Calculations on monoclinic Ga2Al10As3P5Sb4 (space group Cm, No. 8) with optPBE-vdW yield a cell volume per atom of 24.7 A^3/atom.
Calculations on YbAuSb (space group P63mc) with r²SCAN yield a cell volume per atom of 24.1 A^3/atom. As measured, it has a volume of 23.99 Å³/atom (diffraction).
With r²SCAN, we obtain for monoclinic Sc4CNS2 (space group P2/m, No. 10) a cell volume per atom of 14.8 A^3/atom.
With HSE, we obtain for orthorhombic Sc5AlN6 (space group Cmmm, No. 65) a cell volume per atom of 10.9 A^3/atom.